formula, symmetry, case, functional, result, experimental value
tetragonal As2 Fe2 Sr1, I4/mmm, -, DFT-PBE, V/N 18.9 Å3/atom, volume 19.04 Å³/atom (diffraction)
C1b MnPtSn, -, -, optB88-vdW, unit-cell parameter a 6.208 Å, "a = 6.25 Å (cubic half-Heusler, 300 K, powder XRD)"
K2EuGeSe5, P21/c, on the r2SCAN+rVV10 structure, "r2SCAN+U, with Eu²⁺ and U = 5 eV", theoretical E_gap 1.70 eV, band gap 1.84 eV (monoclinic)
A15 Mo3Si, Pm-3n, -, vdW-DF3-opt2, V/N 14.6 Å3/atom, volume 14.58 Å³/atom (diffraction)
cubic Eu1 F2, Fm-3m, -, PBE+D3, V/N 16.6 Å3/atom, volume 16.23 Å³/atom (diffraction)
perovskite BaZrS3, Pnma, on the r2SCAN+rVV10 structure, GLLB-SC, theoretical E_gap 2.27 eV, "band gap 1.96 eV (orthorhombic perovskite, single crystal, 80 K, photoluminescence)"
Bi2Fe4O9, Pbam, -, DFT-HSE06, unit-cell parameter a 8.056 Å; b-axis length 8.455 Å; c-axis lattice parameter 6.024 Å, "a = 7.905, b = 8.428, c = 6.005 Å (diffraction, on the paper's own axes)"
orthorhombic Ba2 In1 Se5 Sm1, Cmc2_1, -, DFT-PBE, unit-cell parameter a 4.334 Å; b-axis length 19.266 Å; c-axis lattice parameter 13.469 Å, "a = 4.287, b = 18.805, c = 13.25 Å (153 K, diffraction, on the paper's own axes)"
A15 Mo3Ga, Pm-3n, -, revTPSS, formation energy -0.22 eV atom⁻¹, "formation enthalpy -66.4 kJ/mol (powder, high-temperature direct synthesis calorimetry)"
CdCl2-type CoCl2, R-3m, -, DFT-HSE06, unit-cell parameter a 3.583 Å; c-axis lattice parameter 19.804 Å, a = 3.55 Å
tetragonal B3 Cr5, I4/mcm, -, revPBE+D3, unit-cell parameter a 5.368 Å; c-axis lattice parameter 9.819 Å, a = 5.46 Å (B3 Cr5 type)
C14 TiCr2, -, -, OFR2, m_spin(Ti) 0.00 μ_B; m_spin(Cr) 0.00 μ_B, -